Simulation summary

compound; space group; system; method; remark; result; observed
tetragonal lanthanum dicarbide; #139; -; PET-OMAD-S (machine-learned potential); -; lowest optical phonon frequency at Γ (imaginary shown as negative) 174.2 cm⁻¹; -
α-tungsten diphosphide; -; +0.5% (010) biaxial strain; SevenNet-0 (machine-learned potential); -; "E_strained − E_unstrained 0.544 meV/atom; half-trace of the in-plane stress tensor (compression negative) 1.096 GPa"; -
beta-molybdenum disilicide; #180; -; PBEsol; without LO-TO splitting; highest optical phonon frequency at Γ 418 cm⁻¹; MoSi2 (I4/mmm): highest zone-centre phonon 440 cm⁻¹ (Raman scattering)
V₃Mn₃Sn₂; #6; under uniaxial strain of +1% in the [010] direction; PBEsol; doubtful; "N(E) within ~0.2 eV of EF 0.807 states/eV per atom; spin polarization ratio near the Fermi energy 8.26 %; largest local magnetic moment (spin contribution) 1.683 μ_B; E_strained − E_unstrained 0.853 meV/atom; uniaxial stress (+ tensile, − compressive) 1.915 GPa"; -
Mo₂MnFe; #123; -; PBEsol; -; atomic volume 13 Å³/atom; -
GeNi2O4; Fd-3m; -; WC; -; largest local magnetic moment (spin contribution) 1.568 μ_B; ordered moment 2.2 μB (cubic, for Ni, 4.2 K)
HgZn₃Te₄; #38; under uniaxial strain of -2% in the [010] direction; PBEsol; -; atomic volume 29 Å³/atom; -
MoReP₂Cl₂; #187; under an applied pressure of 1 GPa; PBE+D3(BJ); -; "lattice parameter along the a axis 2.975 Å; c 12.70 Å; ρ 7.083 g/cc; mean NN distance 2.497 Å; min. P–1NN distance 2.459 Å; largest P–ligand distance in the first coordination shell 2.459 Å"; -
Ge₉Si; #160; under uniaxial strain of +1% in the [112̄0] direction; GFN1-xTB (tight binding); -; "E_strained − E_unstrained 0.700 meV/atom; uniaxial stress (+ tensile, − compressive) 0.901 GPa"; -
Ta₂ZrCN₂; #8; at the lattice parameters of Ta₂NbCN₂; SCAN; -; N(E) within ~0.4 eV of EF 0.374 states/eV per atom; -
Er₂Ni₂In; #127; -; PBE; 4f levels left out; calculated lowest unoccupied minus highest occupied band energy on the Brillouin-zone sampling grid (can exceed the band gap, 0 if smaller than 0.1 eV) 0.00 eV; -
hexagonal Fe₃Sn; -; -0.5% (0001) biaxial strain; PBE; -; "N(E) within ~0.2 eV of EF 0.636 states/eV per atom; spin polarization ratio near the Fermi energy -4.76 %; largest local magnetic moment (spin contribution) 2.328 μ_B; E_strained − E_unstrained 0.440 meV/atom; half-trace of the in-plane stress tensor (compression negative) -0.902 GPa"; unstrained Fe3Sn (D0_19, P63/mmc): ordered moment 2.27 μB (for Fe, 77 K)
iridium; -; -; r2SCAN+rVV10; -; "N(E) within ~0.2 eV of EF 0.874 states/eV per atom; average Fermi velocity 8.234 10⁵ m/s; Voigt–Reuss–Hill shear modulus 243.1 GPa; Young's modulus (Voigt–Reuss–Hill average) 603.3 GPa; C11 645.3 GPa; C12 259.9 GPa"; shear modulus 209 GPa (fcc), Young's modulus 528 GPa (fcc), C11 599.47 GPa (single crystal, 298 K), C12 242 GPa (single crystal, 300 K)
Mg₂Zn₃O₅; #8; +1.5% [100] uniaxial strain, lateral dimensions fixed; LDA; -; "mean NN distance 1.957 Å; min. Zn–1NN distance 1.958 Å; largest Zn–ligand distance in the first coordination shell 1.970 Å"; -
vanadyl molybdate; -; atomically thin sheet, ΔL/L0 = +2% along the in-plane direction orthogonal to a shortest lattice vector, other dimensions clamped; HSE03; doubtful; largest local magnetic moment (spin contribution) 0.648 μ_B; -
W3FeB8; P3m1; -; SevenNet-l3i5 (machine-learned potential); -; "Voigt–Reuss–Hill shear modulus 110.1 GPa; Young's modulus (Voigt–Reuss–Hill average) 296.7 GPa; C11 475.7 GPa; C12 249.5 GPa; C13 220.0 GPa; C33 605.4 GPa"; -
Ti2Ta2Ru5Ni; P4mm; -2.4% uniaxial strain along [100]; PET-OMat-S (machine-learned potential); -; atomic volume 15 Å³/atom; -
PbSrHf2O6; P4/mmm; -; SevenNet-0 (machine-learned potential); without LO-TO splitting; highest optical phonon frequency at Γ 802 cm⁻¹; -
Fe2Co3Pt3; P-4m2; -; AM05; -; calculated band-gap energy 0.0 eV; -
gallium phosphide; -; -; PBE; -; bulk elastic modulus 76 GPa; bulk modulus 89 GPa (cubic)
Li₂La₂Ti₃O₁₀; #139; -0.75% (110) biaxial strain; PBEsol; -; me* 0.58 m₀; -
CdZnSSe; #156; under uniaxial strain of -2.4% in the [0001] direction; PBEsol; -; "E_strained − E_unstrained 4.069 meV/atom; uniaxial stress (+ tensile, − compressive) -2.181 GPa"; -
Pb₃ZrTi₂O₉; #6; under uniaxial strain of -0.5% in the [010] direction; MACE-MPA-0+D3(BJ) (machine-learned potential); -; "E_strained − E_unstrained 0.137 meV/atom; uniaxial stress (+ tensile, − compressive) -0.640 GPa"; -
PdSO; #160; -; rev-vdW-DF2; -; calculated direct band gap 0.759 eV; -